DFT results

According to r²SCAN, the La$_{Cd}$ defect in ordered Cd$_{0.125}$Zn$_{0.875}$O [P3m1, No. 156] (1/4 substitution) has a lattice constant a of 3.280 Å, a lattice constant c of 21.37 Å, a mean distance from the doped site to its 4 nearest neighbours of 2.256 Å and a change in volume per atom of 1.224 %. At the rVV10 level, Mo$_2$V$_2$S$_7$Se [P3m1, No. 156] shows a lattice constant a of 3.231 Å and a lattice constant c of 24.66 Å. According to r²SCAN, the Ge$_{As}$ defect (9-fold site) in CaRh$_6$As$_4$ [P-6m2, No. 187] (1/12 substitution) has a lattice constant a of 7.227 Å, a lattice constant c of 3.769 Å, a mean distance from the doped site to its 9 nearest neighbours of 2.527 Å and a change in volume per atom of -0.127 %. According to r²SCAN, As substituting for Sn in Cu4SnSb [F-43m] (1 in 4) has a lattice constant a of 7.187 Å, a mean distance from the doped site to its 16 nearest neighbours of 2.981 Å and a change in volume per atom of -1.069 %. At the r²SCAN level, the F$_{Si}$ defect in hexagonal diamond Si [P6$_3$/mmc, No. 194] (1/36 substitution) shows a lattice constant a of 3.814 Å, a lattice constant c of 6.390 Å, a mean distance from the doped site to its 4 nearest neighbours of 2.575 Å and a change in volume per atom of 0.033 %. According to r²SCAN, the Cd$_{In}$ defect in In$_2$SnTe [I-42d, No. 122] (1/16 substitution) has a lattice constant a of 6.642 Å, a lattice constant c of 13.23 Å, a mean distance from the doped site to its 4 nearest neighbours of 2.850 Å and a change in volume per atom of -0.813 %. At the r²SCAN level, the Si$_{Ga}$ defect in ScZn$_2$Ga$_2$ [I4/mmm, No. 139] (1/10 substitution) shows a lattice constant a of 3.940 Å, a lattice constant c of 10.78 Å, a mean distance from the doped site to its 5 nearest neighbours of 2.443 Å and a change in volume per atom of -0.540 %. At the r²SCAN level, the P$_{O}$ defect (site 4 of 4) in KSO$_4$ [P-1, No. 2] (1/16 substitution) shows a lattice constant a of 5.104 Å, a lattice constant b of 6.030 Å, a lattice constant c of 6.944 Å, a mean distance from the doped site to its 2 nearest neighbours of 1.891 Å and a change in volume per atom of 9.069 %. At the r²SCAN level, GaAlAsSb [Cm, No. 8] shows a lattice constant a of 18.17 Å, a lattice constant b of 4.187 Å and a lattice constant c of 8.372 Å. At the r²SCAN level, CeRh$_2$B$_2$C [I4/mmm, No. 139] shows a lattice constant a of 3.837 Å, a lattice constant c of 10.17 Å, a density of 8.418 g/cm³, a mean distance to the nearest neighbour of 1.932 Å and a shortest distance between two atoms of 1.505 Å. In experiments on it, a = 3.843, c = 10.176 Å (diffraction). At the r²SCAN level, Zn3GaO4 [I-42m] shows a lattice constant a of 4.597 Å and a lattice constant c of 9.179 Å. According to r²SCAN, the Y$_{Sc}$ defect in Sc$_3$IrO$_6$ [R-3, No. 148] (1/12 substitution) has a lattice constant a of 8.913 Å, a lattice constant c of 10.40 Å, a mean distance from the doped site to its 6 nearest neighbours of 2.244 Å and a change in volume per atom of 1.398 %.